First-principles data

Li6CSe [P-6m2], at 9 GPa by DFT-PBEsol → average volume per atom 11 Å³ per atom
Pb2HfTiO6 [Imm2, no. 44] by DFT-PBE (remark: doubtful: it includes the strain energy of another functional's geometry) → ΔHf -2.4 eV per atom
W3MoGeSi7 [Pmm2, no. 25] by DFT-r2SCAN → ΔHf -0.3 eV per atom
NdCrTeO6 [P-31c, no. 163] by PBE+U → average volume per atom 13 Å³ per atom
ScMg3 [Pm-3m, no. 221] by AM05 → Poisson's ratio from the Hill-averaged bulk and shear moduli 0.332
Li2ScNbRh4 [R-3m, no. 166] by PET-OMat-S (machine-learned potential) → average volume per atom 15 Å³ per atom
CoNiCu [I4mm, no. 107] by PET-OMat-S (machine-learned potential) → C44 111.6 GPa, Poisson's ratio from the Hill-averaged bulk and shear moduli 0.307, longitudinal wave velocity of the polycrystalline aggregate 5.558 km s⁻¹, S-wave velocity of the polycrystalline material 2.932 km s⁻¹, Debye temperature from elastic wave velocities 436.9 K
ordered CdS0.5Se0.5 [Pmc21, no. 26] by WC → calculated smallest valence-to-conduction band gap at the same k-point 0.720 eV
Li2AgAuPd2O4 [Pmm2, no. 25], (100) plane strained biaxially by -1% by DFT-PBE (remark: doubtful: the gap is so narrow that the bands may be inverted) → reciprocal of the direction-averaged inverse hole effective mass 0.461 mₑ
chalcopyrite copper gallium selenide [I-42d, no. 122], (001) plane strained biaxially by +2.4% by PBE+D3(BJ) → average volume per atom 22 Å³ per atom [lab value: unstrained CuGaSe2 (I-42d): volume 21.76 Å³/atom (293 K, diffraction)]
CaNiSi2O6 [C2/c, no. 15] by PBE+U → maximum local spin moment 1.810 μB
Ga3SbTe6 [R3m, no. 160] by vdW-DF-cx → ΔHf -0.2 eV per atom